Q: What does BLYP give for Rb3TcH6 (space group Fm-3m)?
A: The volume is 19.0 Å³/atom.

Q: What does DFT (LDA) give for trigonal In₃Ga₃Sb₂As₄ (space group P3m1)?
A: The volume is 26.6 Å³/atom.

Task: estimate the CHGNet 0.3.0 (machine-learned potential) result for orthorhombic InSbO₄ (space group Cmmm).
Answer: volume 12.8 Å³/atom

Task: estimate the DFT-PBEsol result for In2Al2NAs3 (space group Pmm2) (+2% uniaxial strain along [001]).
Answer: volume 21.7 Å³/atom

Q: What does DFT-PBEsol give for orthorhombic Cu₂MnGeSe₄?
A: The volume is 21.7 Å³/atom.

Task: estimate the DFT (r2SCAN) result for AgGaTe2 (space group I-42d) (-0.5% uniaxial strain along [110]).
Answer: volume 30.6 Å³/atom
When unstrained AgGaTe2 (I-42d) is measured, the volume is 29.51 Å³/atom (diffraction).

Task: estimate the DFT (r2SCAN) result for tetragonal W₂Ni (space group I4/mcm).
Answer: volume 14.1 Å³/atom

Q: What does rVV10 give for monoclinic C₂H₆Cd (space group P2₁/c) (under 6 GPa)?
A: The volume is 8.0 Å³/atom.
When C2H6Cd (P21/c) at ambient pressure is measured, the volume is 11.16 Å³/atom (150 K, diffraction).

Q: What does hybrid DFT (HSE06) give for tetragonal Ti₂InAl (space group P4/mmm) (biaxially strained by +1.6% in the (100) plane)?
A: The volume is 17.8 Å³/atom.

Task: estimate the DFT (r2SCAN) result for HfFe5 (space group F-43m) (-1% biaxial strain in the (001) plane).
Answer: volume 13.2 Å³/atom

Task: estimate the PET-OMAD-S (machine-learned potential) result for thortveitite-type In₂Si₂O₇ (ε_[001] = +1.6%, uniaxial).
Answer: volume 12.1 Å³/atom
In experiments on unstrained In2Si2O7 (C2/m), the volume is 11.89 Å³/atom (300 K, diffraction).

Task: estimate the DFT-PBEsol result for tetragonal Hf₅RhRu₄ (space group P4/mmm).
Answer: volume 16.5 Å³/atom

Task: estimate the DFT (r2SCAN) result for rhombohedral PbMoF₆ (space group R3̄) (remark: doubtful: two programs disagree under PBEsol).
Answer: volume 16.6 Å³/atom

Q: What does hybrid DFT (HSE06) give for monoclinic Ba₂Au₂Zn (space group C2/m) (biaxially strained by -1.6% in the (001) plane)?
A: The volume is 30.9 Å³/atom.

Q: What does rev-vdW-DF2 give for monoclinic CrPt₃Se₈ (space group C2/m)?
A: The volume is 20.6 Å³/atom.

Task: estimate the DFT (r2SCAN) result for hexagonal La₃RhCd₃Sn₂ (space group P6̄2m).
Answer: volume 26.3 Å³/atom

Task: estimate the optPBE-vdW result for trigonal NaCrSe₂ (space group P3̄m1).
Answer: volume 21.2 Å³/atom
Experimentally, NaCrSe2 (R-3m) has a volume of 20.50 Å³/atom (300 K, diffraction).

Task: estimate the GAM result for orthorhombic La₃ScBiSb₃ (space group Amm2).
Answer: volume 34.7 Å³/atom

Task: estimate the PET-OMat-S (machine-learned potential) result for orthorhombic Pd₃Al (space group Cmmm).
Answer: volume 14.9 Å³/atom

Task: estimate the DFT (r2SCAN) result for orthorhombic Rh₅Cu₂ (space group Immm) (ε_[001] = +1.2%, uniaxial).
Answer: volume 13.2 Å³/atom

Task: estimate the DFT (LDA) result for orthorhombic Ti₃IrPd₂Ge₂Si (space group Amm2).
Answer: volume 14.5 Å³/atom

Q: What does PET-OMat-S (machine-learned potential) give for tetragonal UPtAs₂ (space group P4/nmm)?
A: The volume is 18.9 Å³/atom.

Task: estimate the PET-OMat-S (machine-learned potential) result for monoclinic VNi₅ (space group C2/m).
Answer: volume 11.0 Å³/atom

Task: estimate the DFT-PBEsol result for tetragonal Ta₃Ti₄ (space group I4/mmm).
Answer: volume 16.9 Å³/atom

Task: estimate the MACE-MPA-0 (machine-learned potential) result for hexagonal MnNi₆Zn (space group P6̄m2) (ε_[11̄00] = -3.6%, uniaxial).
Answer: volume 11.3 Å³/atom

Q: What does DFT-PBEsol give for rhombohedral AlGa₃P₂As₂ (space group R3m)?
A: The volume is 21.4 Å³/atom.

Task: estimate the PET-OMat-S (machine-learned potential) result for tetragonal KAgTlAlS₄ (space group I4̄).
Answer: volume 27.0 Å³/atom

Task: estimate the DFT-PBEsol result for tetragonal ScZrRuIn (space group P4mm).
Answer: volume 18.9 Å³/atom

Task: estimate the DFT-PBEsol result for trigonal Na₂BePbP₂ (space group P3m1) (biaxially strained by -3% in the (0001) plane).
Answer: volume 20.6 Å³/atom

Task: estimate the DFT (r2SCAN) result for Ta2Co (space group I4/mcm) (+1% biaxial strain in the (110) plane).
Answer: volume 15.5 Å³/atom
In experiments on unstrained Ta2Co (I4/mcm), the volume is 15.49 Å³/atom (diffraction).

Q: What does DFT (r2SCAN) give for orthorhombic In₄BiAs₂Sb (space group C222) (chemically ordered, C222)?
A: The volume is 32.5 Å³/atom.

Task: estimate the r2SCAN+SOC result for rhombohedral BaMgZn₂ (space group R3m).
Answer: volume 27.5 Å³/atom